Computed values

| formula | symmetry | system | expt. | theory | remark | result |
|---|---|---|---|---|---|---|
| orthorhombic Cd2Sn2Ti2Zr | Fmmm | - | - | DFT-PBE | - | computed band gap 0.00 eV |
| cubic perovskite F3KZn | - | under uniaxial strain of -1.5% in the [001] direction | - | DFT-r2SCAN | - | CBM effective mass 0.46 m0 |
| rhombohedral MgN2Si | R-3m | - | - | SevenNet-0+D3(BJ) (machine-learned potential) | - | E_form -1.15 eV per atom |
| alpha-Sn | - | under an applied pressure of 6 GPa | Sn (Fd-3m) at ambient pressure: volume 34.19 Å³/atom (diffraction) | PET-OMAD-S (machine-learned potential) | - | cell volume per atom 31.1 A^3/atom |
| triclinic Al2InN6Sc3 | P-1 | P-1 ordered phase, 43% dissimilar pairs | - | DFT-PBEsol | - | E_form -1.37 eV per atom |
| hexagonal CoFe2Mn | P-6m2 | - | - | DFT-r2SCAN | - | D(E) averaged from about 0.2 eV below to about 0.2 eV above EF 1.063 states/eV per atom; average Fermi velocity 2.632 10⁵ m/s; electron spin polarization in an energy window around EF -73.55 %; largest local magnetic moment (spin contribution) 3.511 Bohr magnetons |
| tetragonal CuLaMo2O6 | P4/mmm | - | - | CHGNet 0.3.0 (machine-learned potential) | doubtful: the cell is unstable against strain in DFT | elastic stiffness constant C44 7.83 GPa; Poisson's ratio νH in the Hill approximation 0.453; polycrystalline longitudinal sound velocity 5.358 km/s; isotropic aggregate VS 1.568 km/s; elastic Debye temperature θD 226.0 K |
| monoclinic CrNaS4Te | P2/m | - | - | DFT-PBE | - | shortest S–neighbor distance in the first coordination shell 2.436 Å; first-shell S bond distance (max.) 2.975 Å |
| Te2V | - | freestanding sheet, with the lattice vectors of TaTe2 | - | DFT (LDA) | - | largest local magnetic moment (spin contribution) 0.870 Bohr magnetons |
| hexagonal MoSe4Zr | P-6m2 | - | - | rev-vdW-DF2 | - | E_form -0.88 eV per atom |
| rhombohedral ordered SnS0.5Se0.5 | R-3m | with the lattice vectors of Ge2SSe | - | PET-OMat-S (machine-learned potential) | - | elastic stiffness constant C11 163.5 GPa; elastic stiffness constant C12 86.17 GPa; elastic stiffness constant C13 129.6 GPa; elastic stiffness constant C33 109.7 GPa; elastic stiffness constant C44 79.42 GPa |
| tetragonal ordered AlSb0.5As0.5 | P-4m2 | - | - | DFT (LDA) | without LO-TO splitting | highest phonon wavenumber at q = 0 (without LO–TO splitting) 362 cm-1 |
| monoclinic Al2AsGaSb2 | Cm | - | - | r2SCAN+SOC | - | CBM effective mass 0.20 m0 |
| trigonal B5GaN5P | P3m1 | - | - | rVV10 | - | cell volume per atom 10.3 A^3/atom |
| trigonal ordered AlSe0.75S0.25 | P3m1 | - | - | PET-MAD-S 1.6+D3(BJ) (machine-learned potential) | - | E_form -0.86 eV per atom |
| K2TaNbO6 | Pm | - | - | HSE06@PBE | - | computed smallest valence-to-conduction band gap at the same k-point 4.117 eV |
| rhombohedral Ca2GeO6Ti | R3 | - | - | DFT-PBE | - | cell volume per atom 12.2 A^3/atom |
| NaSe2NbO7 | Cmcm | - | - | DFT (LDA) | - | computed smallest valence-to-conduction band gap at the same k-point 2.494 eV |
| monoclinic ordered Sc0.625In0.25Ga0.125N | Cm | - | - | LAK | - | CBM effective mass 0.48 m0 |
| HfZrSe2Te2 | Pm | - | - | PBE+D3(BJ) | - | cell volume per atom 26.5 A^3/atom |
| B2 AlRu | - | under uniaxial strain of -3% in the [001] direction | unstrained AlRu (Pm-3m): volume 13.39 Å³/atom (diffraction) | PET-OMAD-S (machine-learned potential) | - | cell volume per atom 13.0 A^3/atom |
| HfPt7Si8 | Pm | - | - | DFT-r2SCAN | - | D(E) averaged from about 0.4 eV below to about 0.4 eV above EF 0.328 states/eV per atom |
| NiPtAgAl | F-43m | - | - | DFT-PBEsol | - | D_calc 11.53 g/cc; average nearest-neighbor distance ⟨dNN⟩ 2.629 Å; a-axis lattice constant 6.072 Å; average Ni-site bond length (8 nearest neighbors) 2.629 Å |
| hexagonal HfPRu | - | - | - | rev-vdW-DF2 | - | D(E) averaged from about 0.2 eV below to about 0.2 eV above EF 0.599 states/eV per atom |
| Ba2TiSnO6 | Pmm2 | at 9 GPa | - | DFT-PBE | - | first-shell Sn bond distance (max.) 2.082 Å; volumetric change -5.967 % |
| rhombohedral ordered ZnSn0.5Si0.5O3 | R3 | (11-20) biaxial strain, ε = +2% | - | rigid-ion Morse (force field) | - | E_strain 8.554 meV/atom; mean biaxial stress (tension positive) 6.614 GPa |
| wurtzite AlAs | P63mc | - | AlAs (cubic, F-43m): smallest direct gap 2.95 eV | DFT-PBEsol | - | computed smallest valence-to-conduction band gap at the same k-point 1.700 eV |
| tetragonal AgBiBr6Cs2 | P4/mmm | P4/mmm ordered phase, 33% dissimilar pairs | - | DFT-PBEsol | - | cell volume per atom 36.0 A^3/atom |
| Ni3AuInBi | P3m1 | - | - | DFT-PBEsol | - | E_form 0.01 eV per atom |
| BiGeSbTe4 | - | freestanding sheet, ε_biax = -2% in plane | - | DFT-PBE | doubtful | electron affinity (EA) 4.01 eV |
| orthorhombic ordered PbZr0.5Ti0.5O3 | Pmm2 | under uniaxial strain of +1.5% in the [100] direction | - | SevenNet-0 (machine-learned potential) | - | cell volume per atom 14.5 A^3/atom |
| monoclinic Cl5Cr2 | C2/c | - | - | DFT (LDA) | doubtful: the gap is so narrow that the bands may be inverted | CBM effective mass 1.29 m0 |